Simulation summary

Formula, Space group, System, Method, Result, experiment
two-layer pseudowollastonite (calcium metasilicate), -, "substitutional Sn impurity at the Si site (site 1 of 2), 1 in every 6 substituted", DFT (PBEsol), substitution energy 5.40 eV, -
half-Heusler NiMnSb, No. 216, -, DFT (PBEsol), volume 16.4 A^3/atom, volume 17.29 Å³/atom (diffraction)